Computed values

r2SCAN run on filled skutterudite LaFe4P12, substitutional selenium impurity at the phosphorus site, 1 in 24 (remark: doubtful) finished: density of states within about 0.4 eV of the Fermi energy = 0.170 states/eV per atom
PBE run on Si3As4 (space group P31c, No. 159) (remark: doubtful: it includes the strain energy of another functional's geometry) finished: enthalpy of formation = 0.13 eV/atom
MACE-MPA-0+D3(BJ) (machine-learned potential) run on ZrTiSi2N4O2 (space group P1, No. 1) finished: enthalpy of formation = -1.78 eV/atom
PBEsol run on hafnium dioxide(100) surface (space group P42/nmc, No. 137), 7.1 Å film (remark: doubtful) finished: nearest-neighbor distance averaged over all atoms = 1.995 Å, minimum distance between any two atoms = 1.980 Å
PBE run on SnS2 (space group Fd-3m), neutral S vacancy, 24-atom cell finished: mean radial displacement of the defect's first coordination shell (positive outward) = 0.106 Å, largest displacement magnitude among host-lattice atoms = 0.451 Å
HSE03 run on In3GaSe3S (space group P3m1, No. 156), substitutional cadmium impurity at the gallium site, 1 in 4 finished: calculated maximum bandgap in the neighbourhood of the Fermi energy = 0.651 eV, calculated energy gap between occupied and unoccupied states = 0.000 eV
rSCAN run on NbTaCo6 (space group P4/mmm, No. 123) finished: density of states within about 0.4 eV of the Fermi energy = 0.859 states/eV per atom
r2SCAN run on Pd4AuAgSn4 (space group Pm) finished: density of states within about 0.4 eV of the Fermi energy = 0.315 states/eV per atom
AM05 run on TiWAl6 (space group C2/m, No. 12), substitutional indium impurity at the aluminum site (next to 8 Al, 2 Ti and 2 W), 1 in 18 finished: density of states within about 0.4 eV of the Fermi energy = 0.322 states/eV per atom
r2SCAN run on GeSi6C6Sn (space group Cm, No. 8), neutral carbon vacancy (site 5 of 6), 42-atom cell, from the pure elements finished: E_form = 3.66 eV
TPSS run on SnPb5Ge6Si8 (space group Pm, No. 6) (remark: doubtful: it includes the strain energy of another functional's geometry) finished: E_mix (ref. Sn3Ge3Si4 and Pb3Ge3Si4, both Cm) = -0.406 meV per atom
LDA run on Ti3CN2(10-10) surface (space group P-3m1, No. 164), 7.8 Å film finished: work function φ = 4.08 eV
MACE-MPA-0 (machine-learned potential) run on WC-type molybdenum mononitride (space group P-6m2, No. 187) finished: V/N = 9.9 Å³/atom; vs measured: MoN (P63mc): volume 10.01 Å³/atom (diffraction)
PBEsol run on SrCaRu2O6 (space group Amm2), neutral O vacancy (site 4 of 4), 30-atom cell finished: density of states within about 0.4 eV of the Fermi energy = 0.654 states/eV per atom
LAK run on Sc4AlInN6 (space group Cmmm, No. 65), neutral nitrogen vacancy (site 1 of 4), 24-atom cell finished: calculated maximum bandgap in the neighbourhood of the Fermi energy = 0.727 eV, calculated energy gap between occupied and unoccupied states = 0.000 eV
PBEsol run on BaSrF2I2(010) surface (space group P21/m, No. 11), 6.8 Å film finished: nearest-neighbor distance averaged over all atoms = 2.662 Å, film thickness t from the outermost nuclear positions = 4.940 Å, minimum distance between any two atoms = 2.232 Å
PBEsol run on Ni3Sn2Sb2 (space group C2/m) finished: V/N = 17.8 Å³/atom
PBEsol run on MgGa2SnN4 (space group Pm) finished: compression modulus = 152 GPa
PBE run on SrZn2Sb2(11-20) surface (space group P-3m1, No. 164), 4.6 Å film finished: VBM depth below vacuum = 4.30 eV
PBE run on HfZrC2(100) surface (space group P4/nmm, No. 129), 9.8 Å film finished: density of states within about 0.2 eV of the Fermi energy = 0.352 states/eV per atom
LDA run on titanium monosilicide (space group Cmmm, No. 65), substitutional zirconium impurity at the titanium site, 6.25% Zr finished: density of states within about 0.4 eV of the Fermi energy = 0.583 states/eV per atom
PBE+D3(BJ) run on Bi2Sb2Se3TeS2 (space group Cm) finished: enthalpy of formation = -0.29 eV/atom
PBE run on MgCd2Zn3O6 (space group C2) finished: compression modulus = 112 GPa
PBE+D4 run on MgZn4O5 (space group R3m, No. 160) (remark: doubtful: it includes the strain energy of another functional's geometry) finished: enthalpy of formation = -1.71 eV/atom
LDA run on carbon (space group R-3m, No. 166) finished: V/N = 8.8 Å³/atom; vs measured: C (Fd-3m): volume 5.67 Å³/atom (303 K, diffraction)
r2SCAN+rVV10 run on Ge4S2SeTe (space group Pm, No. 6), neutral sulfur vacancy (site 1 of 2), 32-atom cell, from the pure elements (remark: doubtful: it includes the strain energy of another functional's geometry) finished: E_form = 2.77 eV
LDA run on CuPt-ordered InAlP2(11-20) surface, 6.1 Å film (remark: doubtful: it includes the strain energy of another functional's geometry) finished: surface energy per unit area = 0.97 J m-2
r2SCAN run on Fe (space group Fm-3m) (remark: doubtful) finished: density of states within about 0.2 eV of the Fermi energy = 1.540 states/eV per atom, mean Fermi velocity ⟨vF⟩ = 3.879 10⁵ m/s
PBE run on AlGaNP (space group Pm, No. 6), substitutional carbon impurity at the nitrogen site (site 3 of 6), 8.33% C finished: lattice constant a = 6.079 Å, b-axis length = 3.496 Å, c lattice constant = 17.73 Å, average bond length at the dopant site (4 nearest neighbors) = 2.027 Å, per-atom volume change ΔV/V0 = -0.189 %
PBEsol run on Li2ClBr (space group P3m1, No. 156) finished: calculated band gap = 5.03 eV
PW91 run on SnSiO4, (010)-oriented film, about 9 Å thick ({100} on the underlying tetragonal axes), with Se for the outermost O finished: VBM depth below vacuum = 5.50 eV
PBEsol run on Mg2ZnO3, (10-10)-oriented film, about 10 Å thick ({211} on the underlying cubic axes) finished: conduction band minimum below the vacuum level = 3.86 eV